Hf4PtCu in P2/m, monoclinic by GAM -> DOS near EF (about ±0.4 eV) 0.689 states/eV per atom
Zr5SnGe2 in Fmmm, orthorhombic, antimony substituting for germanium, 1 in 8 by r²SCAN+SOC -> DOS near EF (about ±0.4 eV) 0.879 states/eV per atom
Ba4SrCa2 in R-3m, rhombohedral, tantalum substituting for calcium, 12.5% Ta by HSE12s -> DOS near EF (about ±0.4 eV) 1.239 states/eV per atom
CrMn2Ga in Fm-3m, cubic, neutral manganese-on-chromium antisite, 32-atom cell by HLE17 (remark: doubtful: the run may have ended in a false, metastable or unconverged electronic or spin state) -> DOS near EF (about ±0.4 eV) 0.840 states/eV per atom, spin polarization near EF -44.83 %, total magnetization of the cell 30.51 μB, maximum site-projected spin moment 3.511 μB
Sn3Ge8Si3 in Cm, monoclinic by HSE06 -> DOS near EF (about ±0.4 eV) 0.027 states/eV per atom
In12SeS3 in R-3m, rhombohedral by PBEsol -> DOS near EF (about ±0.4 eV) 0.370 states/eV per atom, polycrystalline shear modulus in the Voigt-Reuss-Hill approximation 15.53 GPa, E_VRH 41.27 GPa, C11 63.20 GPa, C12 26.09 GPa, C13 31.57 GPa
La4Ir3Cu in Pmm2, neutral Ir vacancy (site 2 of 3), 32-atom cell by r2SCAN -> DOS near EF (about ±0.4 eV) 0.618 states/eV per atom
CuZrP2 in P4/nmm, tetragonal, manganese substituting for copper, 1 in 8 by HSE06 -> DOS near EF (about ±0.4 eV) 0.244 states/eV per atom, spin polarization near EF -9.54 %, total magnetization of the cell 3.543 μB, maximum site-projected spin moment 3.806 μB
Zr3CuAl3Si2 in P31m, trigonal, lead substituting for aluminum, 1 in 9 by HSE06 -> DOS near EF (about ±0.4 eV) 0.309 states/eV per atom
RuFeCoGa in F-43m, cubic by LDA -> DOS near EF (about ±0.4 eV) 0.870 states/eV per atom, spin polarization near EF 19.72 %, maximum site-projected spin moment 2.680 μB
Pd2Ag7 in P-62m, hexagonal by r²SCAN+rVV10 -> DOS near EF (about ±0.4 eV) 0.280 states/eV per atom
CdSnGePAs in P1, triclinic, tellurium substituting for arsenic, 1 in 7 by PBEsol -> DOS near EF (about ±0.4 eV) 0.162 states/eV per atom
Ta4FeP in P4/mcc, Zn substituting for Fe, 1 in 4 by PBEsol -> DOS near EF (about ±0.4 eV) 0.812 states/eV per atom
L12 Fe3Pt in Pm-3m by HISS -> DOS near EF (about ±0.4 eV) 0.634 states/eV per atom, spin polarization near EF -72.23 %, maximum site-projected spin moment 3.343 μB [experiment: ordered moment 2.7 μB (for Fe)]
TaMoS2Se2 in Pmc21, orthorhombic by r²SCAN+D3(BJ) -> DOS near EF (about ±0.4 eV) 0.469 states/eV per atom
Pt2Ni3CuAl6 in Amm2, orthorhombic by r2SCAN -> DOS near EF (about ±0.4 eV) 0.309 states/eV per atom
ZrAuIn in P63mc, W substituting for Zr, 1 in 12 by EV93 -> DOS near EF (about ±0.4 eV) 0.433 states/eV per atom
Y2RuCoSi2 in P-4m2, tetragonal, neutral cobalt-on-yttrium antisite, 24-atom cell by PBEsol -> DOS near EF (about ±0.4 eV) 0.661 states/eV per atom, spin polarization near EF -13.25 %
In6GaN7 in R-3, rhombohedral, neutral hydrogen interstitial defect, 28-atom cell by PBEsol -> DOS near EF (about ±0.4 eV) 0.062 states/eV per atom
Sr2Mg2AgAu3Zn2 in C2, monoclinic by r2SCAN -> DOS near EF (about ±0.4 eV) 0.439 states/eV per atom
ScPtPd6 in P4/mmm, tetragonal, neutral palladium-on-platinum antisite, 32-atom cell by vdW-DF2 -> DOS near EF (about ±0.4 eV) 1.148 states/eV per atom
Cu2Cr3AsS8 in R-3m, rhombohedral, neutral sulfur vacancy defect (next to 3 Cr and 1 Cu), 28-atom cell by r2SCAN -> DOS near EF (about ±0.4 eV) 0.203 states/eV per atom, spin polarization near EF 40.27 %, total magnetization of the cell 16.36 μB, maximum site-projected spin moment 2.869 μB
L12 VPd3, yttrium substituting for palladium, 1 in 24 by HISS (remark: doubtful: the cells may be in different spin or electronic states, so their differences needn't come from the stated change) -> DOS near EF (about ±0.4 eV) 0.314 states/eV per atom, spin polarization near EF 6.24 %, total magnetization of the cell 18.87 μB, maximum site-projected spin moment 2.446 μB
Y4PtAl3 in Pmm2, orthorhombic, neutral aluminum-on-platinum antisite, 32-atom cell by r²SCAN-L -> DOS near EF (about ±0.4 eV) 0.844 states/eV per atom
Mg2CoAl3 in P63/mmc, hexagonal, neutral aluminum vacancy defect, 36-atom cell by HSE06 -> DOS near EF (about ±0.4 eV) 0.372 states/eV per atom
LiRuO2 in Pnnm, orthorhombic by r2SCAN -> DOS near EF (about ±0.4 eV) 0.438 states/eV per atom
Ti6CoSe2 in P31m, trigonal, neutral titanium vacancy defect (11-fold site), 27-atom cell by r²SCAN+rVV10 -> DOS near EF (about ±0.4 eV) 0.812 states/eV per atom
Sr2NiCuAs2 in P-6m2, hexagonal by LDA (remark: doubtful) -> DOS near EF (about ±0.4 eV) 0.407 states/eV per atom
ScNbPd14 in P4/mmm, tetragonal, neutral palladium vacancy defect (site 5 of 5), 32-atom cell by HSE06 -> DOS near EF (about ±0.4 eV) 0.547 states/eV per atom
InSn2Te4 in I-42d, tetragonal by MS-PBEl -> DOS near EF (about ±0.4 eV) 0.295 states/eV per atom
La2PdAu3Ge4 in P-4m2, tetragonal, aluminum substituting for germanium (site 2 of 3), 1 in 16 by r2SCAN -> DOS near EF (about ±0.4 eV) 0.409 states/eV per atom
Hf3ZrC4 in Pm-3m, cubic, neutral hafnium vacancy defect, 32-atom cell by LDA (remark: doubtful: the cell's symmetry or starting geometry may have kept it from a lower structure) -> DOS near EF (about ±0.4 eV) 0.260 states/eV per atom